Calculations on CsK₂I₃ (No. 164) with AM05 yield a heat of formation of -1.55 eV atom⁻¹.
With SevenNet-l3i5 (machine-learned potential), we obtain for TaGaF3 (Pm-3m) a cell volume per atom of 16.0 Å³/atom.
Calculations on La₆Co₂Pd (No. 162) (33% unlike-species pairs, P3̄1m ordering) with DFT-PBEsol yield a cell volume per atom of 29.9 Å³/atom.
Calculations on MgZn₃S₃Te (No. 156) (applied [0001]–[11̄00] shear of +2.25%) with DFT-PBEsol yield a direction-averaged hole mass mh (harmonic mean) of 0.290 m0, an E_strained − E_unstrained of 0.647 meV/atom and a shear stress σs of 0.409 GPa.
When CuInS2 (I-42d) is measured, the volume is 21.20 Å³/atom (diffraction). With MACE-MPA-0 (machine-learned potential), we obtain for CuInS₂ (No. 43) (I4̄-ordered) a cell volume per atom of 21.9 Å³/atom.
With MACE-MPA-0 (machine-learned potential), we obtain for ZrCoPtAl (F-43m) a wavenumber of the lowest-lying optical phonon at the Brillouin zone centre (negative if imaginary) of 90.29 1/cm.
With PBEsol+DMFT, we obtain for V₂ZrS₄Te₂ (No. 164) (lattice parameters set to Hf₂ZrS₄Te₂ values) a maximum dynamically screened moment of a d shell in the paramagnetic state of 1.405 μB, a maximum instantaneous local moment of a d shell of 2.186 μB and a quasiparticle mass renormalization of 2.639.
With DFT (LDA), we obtain for C₈H₄As₂ (No. 14) a direction-averaged hole mass mh (harmonic mean) of 1.703 m0.